Formula	Space group	observed	Method	Remark	Result
RbK2Ho(PO4)2	P-3m1, trigonal	-	hybrid DFT (HSE06)	4f levels left out	calculated direct band gap 6.88 eV
monoclinic K<sub>2</sub>Zn<sub>3</sub>O<sub>4</sub>	C2/c, No. 15	-	hybrid DFT (HSE06)	-	calculated direct band gap 3.12 eV
Na2VS2F	P-3m1	-	hybrid DFT (HSE06)	-	calculated direct band gap 1.61 eV
hexagonal LuGaO<sub>3</sub>	P6<sub>3</sub>cm, No. 185	-	hybrid DFT (HSE06)	-	calculated direct band gap 4.60 eV; bandgap calculated with spin–orbit coupling (SOC) 4.56 eV
rhombohedral perovskite LAO	-	band gap 5.6 eV (perovskite), band gap 5.6 eV (single crystal, optical measurement), density 6.51 g/cm³ (rhombohedral perovskite)	hybrid DFT (HSE06)	-	calculated direct band gap 5.52 eV; bandgap calculated with spin–orbit coupling (SOC) 5.48 eV; crystal density 6.55 g cm⁻³; energy relative to competing phases -44 meV atom⁻¹
Ag2HgSnSe2S2	C2	-	hybrid DFT (HSE06)	-	calculated direct band gap 0.85 eV
orthorhombic BaZn<sub>2</sub>O<sub>3</sub>	Immm, No. 71	-	hybrid DFT (HSE06)	-	calculated direct band gap 3.76 eV
scheelite-type sodium yttrium molybdate	I-4, No. 82	-	hybrid DFT (HSE06)	-	calculated direct band gap 4.67 eV
tetragonal LaZnSbO	P4/nmm, No. 129	-	hybrid DFT (HSE06)	-	calculated direct band gap 0.59 eV
rhombohedral AlSiS	R-3m, No. 166	-	hybrid DFT (HSE06)	-	calculated direct band gap 2.14 eV; crystal density 2.09 g cm⁻³; energy relative to competing phases 3 meV atom⁻¹
ScGa3N4	Cm	-	hybrid DFT (HSE06)	-	calculated direct band gap 3.44 eV
monoclinic GdS<sub>2</sub> (gadolinium disulfide)	P2<sub>1</sub>/c, No. 14	-	hybrid DFT (HSE06)	-	calculated direct band gap 1.83 eV
rhombohedral Ba<sub>3</sub>Sr<sub>4</sub>O<sub>7</sub>	R-3m, No. 166	-	hybrid DFT (HSE06)	-	calculated direct band gap 4.05 eV; bandgap calculated with spin–orbit coupling (SOC) 3.99 eV
RuPSe	P21/c	-	hybrid DFT (HSE06)	-	calculated direct band gap 1.49 eV
ScAlN2	Pna21	-	hybrid DFT (HSE06)	-	calculated direct band gap 4.33 eV
Au(NO2)(NO3)4	P21/c	-	r2SCANh	-	calculated direct band gap 3.38 eV; crystal density 3.17 g cm⁻³; energy relative to competing phases -44 meV atom⁻¹